Computed values

Q: What does HSE06@PBE give for magnesium zinc oxide (MgZnO2) (No. 166)?
A: The calculated max. energy gap near E_F is 4.146 eV and the calculated E_LUMO − E_HOMO is 4.146 eV.
When MgZnO2 (alloy, P63mc) is measured, the band gap is 4.5 eV (film).

Q: What does GGA-PBE give for Cs2PtC2 (P-3m1)?
A: The calculated max. energy gap near E_F is 1.179 eV and the calculated E_LUMO − E_HOMO is 1.179 eV.